formula, symmetry, system, theory, remark, result, expt.
6R-TaSe2, R3m, "Ge at the Se position (site 1 of 4), 1 in 16", r²SCAN+D3(BJ), "doubtful: the cells may differ in a second way, such as a distortion that only some of them made, so their differences needn't come from the stated change", density of states within about 0.4 eV of the Fermi energy 0.474 states/eV per atom, -
hexagonal Sc3CoIn, P63/mmc, "Fe at the Co position, 1 in 6", GGA-PBEsol, -, substitution energy E_sub 0.54 eV, -
MnP-type PtGe, Pnma, "(110)-oriented surface, 7.8 Å film", r²SCAN, -, theoretical VBM–CBM gap 0.00 eV, "bulk PtGe (Pnma): band gap = 0 eV (a metal, no gap)"
tetragonal MgCu2SbS4, I-42m, "neutral Mg vacancy, 32-atom cell, from the pure elements", r²SCAN, -, formation enthalpy 2.71 eV, -
hexagonal BiSF, P63mc, "(11-20)-oriented surface, 6.0 Å film", GGA-PBEsol, -, valence band maximum below the vacuum level 5.57 eV, -
triclinic Zn4Cd6SeSTe8, P1, -, Stillinger-Weber (force field), -, "G_Hill 23.04 GPa; Hill-averaged Young's modulus 60.13 GPa; highest Γ-point phonon frequency of the simulation cell 394.4 1/cm; E_mix (ref. Zn2Cd3SeTe4 and Zn2Cd3STe4, both Cm) 0.011 meV atom⁻¹; Poisson's ratio (Hill) 0.305; polycrystalline longitudinal sound velocity 3.787 km/s", -
tetragonal La2Cu3GaGe4, P-4m2, "neutral Cu on the Ge site (site 1 of 3), 30-atom cell", BEEF-vdW, -, density of states within about 0.4 eV of the Fermi energy 0.319 states/eV per atom, -
GaVO4, C2/m, -, r²SCAN, -, average volume per atom 11.3 Å^3/atom, -
Y3Al3In2N8, P2/m, -, GGA-PBEsol, -, mean interatomic distance between aluminum and its 6 nearest neighbouring atoms 2.273 angstrom, -
orthorhombic CrAl, Imma, "(110)-oriented surface, 6.1 Å film", PBEsol+SOC, doubtful, net magnetization 0.38 μB/atom, -
rhombohedral AuCoO2, R-3m, "(10-10)-oriented surface, 8.3 Å film", GGA-PBEsol, -, net magnetization 0.17 μB/atom, -
beta-TaNO, P21/c, -, GGA-PBEsol, -, formation energy -2.07 eV per atom, -